DFT results

Formula  Symmetry  Case  Functional  Volume per atom [Å3/atom]  experimental value
CaGaAl<sub>2</sub>As  P3m1  -1% uniaxial strain along [0001]  PW91  22  -
Ge3SiC  R3m  -1% uniaxial strain along [0001]  DFT-PBEsol  18  -
wurtzite AlN  P6<sub>3</sub>mc  -2.4% uniaxial strain along [11-20]  PBE+D3(BJ)  10  unstrained AlN (P63mc): volume = 10.43 Å³/atom (diffraction)
Na4AgF3Br2  Immm  +2% uniaxial strain along [010]  DFT-PBEsol  18  -
Ga5AlN3Sb3  Pm  +2% biaxial strain in the (010) plane  DFT-PBE  24  -
ordered Mg<sub>0.5</sub>Zn<sub>0.5</sub>O  C2/m  at 5 GPa  DFT-PBEsol  9  -
Ti<sub>2</sub>N<sub>2</sub>O  Cmc2<sub>1</sub>  -  DFT-PBEsol  16  -
CoCu  P-6m2  -  DFT-PBEsol  11  -
cubic ZrO<sub>2</sub>  Fm-3m  -  DFT-PBE  11  volume = 11.34 Å³/atom (diffraction)
Cs<sub>3</sub>CuF<sub>5</sub>  P4/mbm  +3% uniaxial strain along [110]  DFT-PBE  24  -
3R-WS<sub>2</sub>  R3m  +1% biaxial strain in the (10-10) plane  SevenNet-l3i5+D3(BJ) (machine-learned potential)  18  unstrained WS2 (R3m): volume = 17.74 Å³/atom (diffraction)
La<sub>2</sub>TiGaO<sub>6</sub>  P4/mmm  at 5 GPa  DFT-PBEsol  11  -